Ni2YB2 in I4/mmm, No. 139; DFT-LDA; volume 10.8 Å³ per atom
ZnNi4Ce in P-6m2, No. 187; r²SCAN; volume 14.0 Å³ per atom
YOBr in Cmcm; r²SCAN+D3; volume 21.8 Å³ per atom
Pt3Mo in P63/mmc, No. 194; GGA-PBE; volume 15.6 Å³ per atom
TaBe3N3 in P-6m2, No. 187; GGA-PBE; volume 8.0 Å³ per atom
Ag2BaSiTe4 in I222, No. 23; r²SCAN+rVV10; volume 31.4 Å³ per atom
La2SbI2 in P-3m1, No. 164; r²SCAN; volume 41.0 Å³ per atom
ordered Ba0.5Sr0.5MnO3 in P-6m2, No. 187; r²SCAN+U; volume 13.1 Å³ per atom
PtSrNaAs in Pnma, No. 62; GGA-PBE; volume 23.5 Å³ per atom
rock-salt CsF in Fm-3m, No. 225; GGA-PBE; volume 28.6 Å³ per atom [observed: volume 27.11 Å³/atom (diffraction)]
SnNi3Ca2 in P63/mmc, No. 194; r²SCAN; volume 17.5 Å³ per atom
Rh2Sc6Y in C2/c, No. 15; GGA-PBE; volume 22.8 Å³ per atom